Computed values

[HSEsol] La3ScO (Pm-3m): DOS within ~0.4 eV of E_F = 0.756 states/eV per atom
[r2SCAN meta-GGA] Bi₂RhZr₆ (P-62m, hexagonal), Ag substituting for Bi (Ag_{Bi}), 1/6 substitution: DOS within ~0.4 eV of E_F = 0.871 states/eV per atom
[HSE06 hybrid DFT] delafossite CuScO₂ (R-3m, rhombohedral), Al substituting for Sc (Al_{Sc}), 1/7 substitution: computed widest DOS gap near the Fermi level E_F = 3.620 eV, computed highest occupied to lowest unoccupied eigenvalue gap = 3.620 eV [expt.: undoped CuScO2 (3-layer polytype, R-3m): optical gap 3.88 eV (powder, UV-vis absorption spectra)]
[MACE-MPA-0 (machine-learned potential)] zinc metagermanate ilmenite, Re substituting for Zn (Re_{Zn}), 1/8 substitution: substitution energy E_sub = 3.62 eV
[PET-OMAD-S (machine-learned potential)] GaLa (Cmcm, orthorhombic): E_form = -0.63 eV per atom
[r2SCAN meta-GGA] Sr2UCu2S5 (C2/m), (010) surface, 3.9 Å film: E_vac − E_CBM = 3.09 eV
[GGA-PBEsol] Zr3Pt5 (P4/mmm), Ta substituting for Zr (14-fold site), 1 in 12: DOS within ~0.4 eV of E_F = 0.476 states/eV per atom
[r2SCAN meta-GGA] NiPdCo₅Fe₇ (P4mm, tetragonal): E_form = -0.16 eV per atom